DFT results

PBE gives Fe2Mn3 (space group I4/mmm) (remark: not the ground state) a volume of 11.1 Å³/atom.
PBE gives MnFePt6 (space group P4/mmm) a volume of 15.0 Å³/atom.
CHGNet 0.3.0 (machine-learned potential) predicts that Ca2FeNbO6 (space group P4/mmm) has a volume of 12.7 Å³/atom.
WC gives Al2AsSb (space group P3m1) a volume of 25.9 Å³/atom.
CHGNet 0.3.0 (machine-learned potential) gives IrAl4 (space group C2/m) (at 10 GPa) a volume of 14.1 Å³/atom.
PBE gives Mn3Ir2Al3 (space group P-6m2) a volume of 15.3 Å³/atom.
PBEsol predicts that bct Sn (space group I4/mmm) has a volume of 26.4 Å³/atom. Experiment gives Sn (I4/mmm) a volume of 29.51 Å³/atom (diffraction).
PBEsol gives PtFe (space group I4_1/amd) a volume of 13.4 Å³/atom. As measured, PtFe (P4/mmm) has a volume of 13.80 Å³/atom (diffraction).
PBEsol gives Ga7AlAs8 (space group P-4m2) a volume of 22.7 Å³/atom.
MACE-MPA-0 (machine-learned potential) gives AgCd2InSe4 (space group Cm) a volume of 29.8 Å³/atom.
rev-vdW-DF2 gives Sn2Si3C4Ge (space group R3m) a volume of 14.8 Å³/atom.
PBEsol gives GaAlSb2 (space group R3m) a volume of 28.8 Å³/atom.
rigid-ion Morse (force field) predicts that Zn2SnGeO6 (space group R3) has a volume of 10.2 Å³/atom.
PBE+D3(BJ) predicts that 2H-WSe2 (space group P6_3/mmc) (-1.5% biaxial strain in the (0001) plane) has a volume of 19.4 Å³/atom. In the lab, unstrained WSe2 (P63/mmc) shows a volume of 20.15 Å³/atom (diffraction).
bond-order (force field) gives Cd2SeTe (space group P-4m2) (-0.8% biaxial strain in the (001) plane) a volume of 30.4 Å³/atom.
BLYP gives CaF2-type NiSi2 a volume of 14.3 Å³/atom. Experimentally, it has a volume of 13.17 Å³/atom (diffraction).
PET-MAD-S 1.6 (machine-learned potential) gives β-Si3N4 (+1% uniaxial strain along [11-20]) a volume of 10.4 Å³/atom. In the lab, unstrained Si3N4 (P63/m) shows a volume of 10.39 Å³/atom (150 K, diffraction).
PBE+D3(BJ) gives WNbS4 (space group P-6m2) a volume of 18.0 Å³/atom.
PBE+D3(BJ) gives WMoS3Te (space group P3m1) (-3% biaxial strain in the (0001) plane) a volume of 17.9 Å³/atom.
PBEsol gives TaNO (space group C2/m) (-1% uniaxial strain along [010]) a volume of 13.4 Å³/atom. When unstrained TaNO (C2/m) is measured, the volume is 13.51 Å³/atom (diffraction).
TPSS predicts that diamond-cubic Si (space group Fd-3m) (at 8 GPa) has a volume of 18.8 Å³/atom. Measurements on Si (Fd-3m) at ambient pressure find a volume of 20.02 Å³/atom (diffraction).
MEAM (force field) gives PdNi2 (space group P-3m1) a volume of 12.5 Å³/atom.
PBE predicts that Zn2SSe (space group Ima2) has a volume of 21.8 Å³/atom.
PBE gives CsLuSeTe (space group Pmm2) a volume of 47.0 Å³/atom.
SevenNet-l3i5 (machine-learned potential) predicts that MgZnO2 (space group Fd-3m) has a volume of 9.9 Å³/atom.
PBE gives PtPd5 (space group Pmmm) a volume of 15.3 Å³/atom.
LDA gives CuBiF4 (space group R-3m) a volume of 13.4 Å³/atom.
PET-OMat-S (machine-learned potential) predicts that Hg2SeTe (space group P4/mmm) has a volume of 26.9 Å³/atom.
PBEsol predicts that stannite Cu2ZnGeSe4 (space group I-42m) (at 4 GPa) has a volume of 20.4 Å³/atom. Measurements on Cu2ZnGeSe4 (I-42m) at ambient pressure find a volume of 21.73 Å³/atom (diffraction).
r²SCAN gives MnSO4 (space group Cmcm) (no spin) a volume of 10.0 Å³/atom. Measurements on MnSO4 (Cmcm) find a volume of 12.09 Å³/atom (diffraction).
PET-OMAD-S (machine-learned potential) gives PtNiGeSi (space group Pm) (at 2.5 GPa) a volume of 13.8 Å³/atom.
WC predicts that Ta3W2Pt5 (space group P4/mmm) has a volume of 15.6 Å³/atom.